Computed values

CaLaAsSe (space group R3m) was studied in DFT (r2SCAN), where its lattice constant a equals 4.333 Å, its lattice constant c equals 20.95 Å, its density equals 4.868 g/cm³ and its mean distance to the nearest neighbour equals 3.015 Å.
Within DFT (r2SCAN), orthorhombic ZnSiN2 (space group Pna21) (-1% biaxial strain in the (001) plane) is found to have a lattice constant a of 5.182 Å, a lattice constant b of 6.191 Å, a lattice constant c of 5.045 Å, a density of 4.985 g/cm³, a mean distance to the nearest neighbour of 1.803 Å and a shortest distance from Zn to its first shell of neighbours of 2.015 Å. As measured, ZnSiN2 (Pna21) has a = 5.246, b = 6.28, c = 5.022 Å (powder XRD, on the paper's own axes).
Within DFT (r2SCAN), Ca3NF3 (space group P21/m) is found to have a lattice constant a of 6.593 Å, a lattice constant b of 3.539 Å, a lattice constant c of 9.261 Å, a density of 2.998 g/cm³, a mean distance to the nearest neighbour of 2.330 Å and a β of the conventional cell of 101.3 °.
AgPbCl3 (space group Pm) was studied in DFT (r2SCAN), where its lattice constant a equals 5.645 Å, its lattice constant b equals 4.335 Å, its lattice constant c equals 6.934 Å, its density equals 4.300 g/cm³, its mean distance to the nearest neighbour equals 2.662 Å and its β of the conventional cell equals 106.4 °.
Within DFT (r2SCAN), CaY2O4 (space group Fd-3m) is found to have a lattice constant a of 9.600 Å, a density of 4.232 g/cm³ and a mean distance to the nearest neighbour of 2.284 Å.
Within DFT (r2SCAN), Pb3SnS4 (space group C2/m) ((001) in-plane biaxial strain of -0.75%) is found to have a lattice constant a of 13.81 Å, a lattice constant b of 4.166 Å, a lattice constant c of 7.316 Å, a density of 6.964 g/cm³, a mean distance to the nearest neighbour of 2.933 Å and a shortest distance from Pb to its first shell of neighbours of 2.956 Å.
Within hybrid DFT (HSE06), Na2AcYS4 (space group P2/m) (under an applied pressure of 1.5 GPa) is found to have a lattice constant a of 6.974 Å, a lattice constant b of 4.127 Å, a lattice constant c of 7.178 Å, a density of 4.194 g/cm³, a mean distance to the nearest neighbour of 2.828 Å and a shortest distance from Y to its first shell of neighbours of 2.749 Å.
Within DFT (r2SCAN), MoNi4 (space group I4/m) (-3% biaxial strain in the (001) plane) is found to have a lattice constant a of 5.501 Å, a lattice constant c of 3.656 Å, a density of 9.928 g/cm³, a mean distance to the nearest neighbour of 2.444 Å, a shortest distance from Mo to its first shell of neighbours of 2.465 Å and a longest distance from Mo to its first shell of neighbours of 2.526 Å. When unstrained MoNi4 (D1a, I4/m) is measured, a = 5.73, c = 3.57 Å.
BaBe2P2 (space group I4/mmm) was studied in DFT (r2SCAN), where its lattice constant a equals 3.749 Å, its lattice constant c equals 12.87 Å, its density equals 3.988 g/cm³ and its mean distance to the nearest neighbour equals 2.459 Å.
Within DFT (r2SCAN), LaScO2S (space group P4mm) is found to have a lattice constant a of 3.963 Å, a lattice constant c of 5.850 Å, a density of 4.481 g/cm³ and a mean distance to the nearest neighbour of 2.236 Å.
Within DFT (r2SCAN), Ti6Sn2O (space group Fm-3m) is found to have a lattice constant a of 8.324 Å, a density of 6.226 g/cm³ and a mean distance to the nearest neighbour of 2.317 Å.
Within r2SCAN+D3(BJ), BiSAt (space group P21/m) (ε_[100] = +3%, uniaxial) is found to have a lattice constant a of 7.300 Å, a lattice constant b of 4.196 Å, a lattice constant c of 7.305 Å, a density of 6.746 g/cm³, a mean distance to the nearest neighbour of 2.880 Å and a shortest distance from At to its first shell of neighbours of 3.311 Å.
Within DFT (r2SCAN), Ta3Ru (space group P4/mmm) is found to have a lattice constant a of 3.201 Å, a lattice constant c of 6.561 Å, a density of 15.91 g/cm³ and a mean distance to the nearest neighbour of 2.781 Å.
CaAuAs (space group P63mc) was studied in DFT (PBEsol), where its lattice constant a equals 4.387 Å, its lattice constant c equals 7.818 Å, its density equals 7.953 g/cm³, its mean distance to the nearest neighbour equals 2.736 Å and its shortest distance from Au to another atom equals 2.542 Å.
CaAgSeI (space group R-3m) was studied in HSE06+D3, where its lattice constant a equals 4.373 Å, its lattice constant c equals 42.87 Å, its density equals 4.965 g/cm³ and its mean distance to the nearest neighbour equals 2.887 Å.
Within DFT (r2SCAN), YSc2In3N6 (space group P3m1) is found to have a lattice constant a of 3.303 Å, a lattice constant c of 15.92 Å, a density of 6.708 g/cm³ and a mean distance to the nearest neighbour of 2.305 Å.
BaRh2GaAs (space group I4mm) was studied in DFT (r2SCAN), where its lattice constant a equals 4.201 Å, its lattice constant c equals 12.10 Å, its density equals 7.586 g/cm³, its mean distance to the nearest neighbour equals 2.629 Å, its shortest distance from Rh to its first shell of neighbours equals 2.422 Å and its longest distance from Rh to its first shell of neighbours equals 2.455 Å.
Within DFT (PBEsol), InGa2N3 (space group Imm2) is found to have a lattice constant a of 3.278 Å, a lattice constant b of 9.879 Å, a lattice constant c of 4.669 Å, a density of 6.509 g/cm³, a mean distance to the nearest neighbour of 1.976 Å and a shortest distance from In to its first shell of neighbours of 2.126 Å.
Ca4BiSe2I (space group I4/mmm) was studied in DFT (r2SCAN), where its lattice constant a equals 6.212 Å, its lattice constant c equals 12.56 Å, its density equals 4.481 g/cm³, its mean distance to the nearest neighbour equals 3.074 Å and its mean distance from Se to its 6 nearest neighbours equals 3.119 Å.
Within DFT (r2SCAN), ScAuGe (space group F-43m) (ε_[111] = +1.6%, uniaxial) is found to have a lattice constant a of 6.255 Å, a density of 8.539 g/cm³, a mean distance to the nearest neighbour of 2.700 Å, a shortest distance from Sc to its first shell of neighbours of 2.705 Å, a longest distance from Sc to its first shell of neighbours of 2.719 Å and a mean transverse strain of -0.409 %.
Hf4AuGeC2 (space group P-6m2) was studied in DFT (r2SCAN), where its lattice constant a equals 3.293 Å, its lattice constant c equals 13.72 Å, its density equals 12.98 g/cm³ and its mean distance to the nearest neighbour equals 2.430 Å.
Within DFT (r2SCAN), RuIn3 (space group P42/mnm) ((110) in-plane biaxial strain of -2.4%) is found to have a lattice constant a of 7.001 Å, a lattice constant c of 7.123 Å, a density of 8.484 g/cm³, a mean distance to the nearest neighbour of 2.643 Å, a shortest distance from In to its first shell of neighbours of 2.607 Å and a longest distance from In to its first shell of neighbours of 2.754 Å. In the lab, unstrained RuIn3 (P42/mnm) shows a = 6.995, c = 7.236 Å (powder X-ray diffraction).
Ga2AlN3 (space group P3m1) was studied in DFT (r2SCAN), where its lattice constant a equals 3.153 Å, its lattice constant c equals 7.727 Å, its density equals 5.202 g/cm³, its mean distance to the nearest neighbour equals 1.917 Å, its shortest distance from N to its first shell of neighbours equals 1.883 Å and its longest distance from N to its first shell of neighbours equals 1.964 Å.
Fe6ZnGe (space group P4/mmm) ((001) in-plane biaxial strain of -0.8%) was studied in DFT (r2SCAN), where its lattice constant a equals 3.612 Å, its lattice constant c equals 7.336 Å, its density equals 8.210 g/cm³, its mean distance to the nearest neighbour equals 2.554 Å, its shortest distance from Ge to its first shell of neighbours equals 2.554 Å and its longest distance from Ge to its first shell of neighbours equals 2.576 Å.
Within DFT (r2SCAN), chromium tetraboride (space group Immm) (ε_[100] = +0.8%, uniaxial) is found to have a lattice constant a of 2.872 Å, a lattice constant b of 4.725 Å, a lattice constant c of 5.456 Å, a density of 4.272 g/cm³, a mean distance to the nearest neighbour of 1.797 Å and a shortest distance from B to its first shell of neighbours of 1.725 Å. In the lab, CrB4 (Immm) shows a = 2.872, b = 4.748, c = 5.486 Å (293 K, diffraction, on the paper's own axes). In the lab, unstrained CrB4 (Pnnm) shows a density of 4.25 g/cm³ (theoretical density).
Within DFT (r2SCAN), In5AlAs6 (space group Pmm2) is found to have a lattice constant a of 4.267 Å, a lattice constant b of 12.82 Å, a lattice constant c of 6.022 Å, a density of 5.297 g/cm³ and a mean distance to the nearest neighbour of 2.579 Å.
Within DFT (r2SCAN), CaCd2Sb2 (space group P-3m1) (at 4 GPa) is found to have a lattice constant a of 4.578 Å, a lattice constant c of 7.386 Å, a density of 6.298 g/cm³, a mean distance to the nearest neighbour of 2.897 Å, a shortest distance from Cd to its first shell of neighbours of 2.833 Å and a longest distance from Cd to its first shell of neighbours of 3.261 Å. Experimentally, CaCd2Sb2 (P-3m1) at ambient pressure has a = 4.649, c = 7.597 Å (diffraction).
Within DFT (r2SCAN), CsRb2InBr3Cl (space group Pm) ((001) in-plane biaxial strain of -1.6%) is found to have a lattice constant a of 8.247 Å, a lattice constant b of 4.816 Å, a lattice constant c of 8.584 Å, a density of 3.558 g/cm³, a mean distance to the nearest neighbour of 3.303 Å and a shortest distance from Cl to its first shell of neighbours of 3.228 Å.
GaAlAs2 (space group Cm) was studied in DFT (r2SCAN), where its lattice constant a equals 14.89 Å, its lattice constant b equals 4.002 Å, its lattice constant c equals 6.925 Å, its density equals 4.483 g/cm³, its mean distance to the nearest neighbour equals 2.453 Å and its β of the conventional cell equals 117.7 °.
Within DFT (r2SCAN), CaBi2SnO6 (space group R3) (under an applied pressure of 6 GPa) is found to have a lattice constant a of 5.822 Å, a lattice constant c of 14.23 Å, a density of 8.021 g/cm³, a mean distance to the nearest neighbour of 2.128 Å and a mean distance from the Sn site to its 6 nearest neighbours of 2.065 Å.
tetragonal lead titanate was studied in DFT (r2SCAN), where its lattice constant a equals 3.868 Å, its density equals 7.721 g/cm³, its mean distance to the nearest neighbour equals 1.995 Å, its shortest distance from Pb to its first shell of neighbours equals 2.497 Å and its longest distance from Pb to its first shell of neighbours equals 2.802 Å. As measured, it has a = 3.899, c = 4.153 Å (tetragonal perovskite) and a density of 7.82 g/cm³ (macedonite, tetragonal perovskite).
Within DFT (r2SCAN), Na2BeGeSe3S (space group P1) (remark: doubtful: two programs disagree under PBEsol) is found to have a lattice constant a of 6.295 Å, a lattice constant b of 6.325 Å and a lattice constant c of 6.436 Å.